Calculated properties

We ran SevenNet-l3i5 (machine-learned potential) on SrIrGa3 (I4mm, no. 107) and found that its VRH shear modulus G is 14.34 GPa, its aggregate Young's modulus Y (VRH) is 39.76 GPa, its C11 is 82.63 GPa, its C12 is 28.29 GPa, its C13 is 57.31 GPa and its C33 is 95.31 GPa.
We ran PBEsol on CaLaGaSi (Amm2, no. 38) and found that its bulk modulus B0 is 57 GPa.
We ran DD-r2SCANH on CuCrO2 (cuprous chromite) (Cmcm, no. 63) (at 1.5 GPa) and found that its theoretical bandgap is 2.90 eV. As measured, CuCrO2 (R-3m) at ambient pressure has a band gap of 3.2 eV.
When NiAs-type chromium(II) selenide is calculated with LDA (remark: not the ground state), the mean atomic volume is 15.5 Å³ per atom. In experiments on it, the volume is 17.97 Å³/atom (diffraction).